TmHg (Pm-3m): theory against experiment

Volume: calculated: SevenNet-0 (machine-learned potential) 24.92 Å³/atom; PBE+D3+U 25.36 Å³/atom; r²SCAN 24.09 Å³/atom; PET-OMat-S (machine-learned potential) 24.79 Å³/atom; PBE 24.8 Å³/atom; PBEsol 24.65 Å³/atom; LDA 23.6 Å³/atom | lab: 23.96 Å³/atom (diffraction)
Lattice constant a: calculated: PBEsol 3.667 Å; PBE 3.75 Å; LDA 3.614 Å | lab: 3.632 Å (diffraction)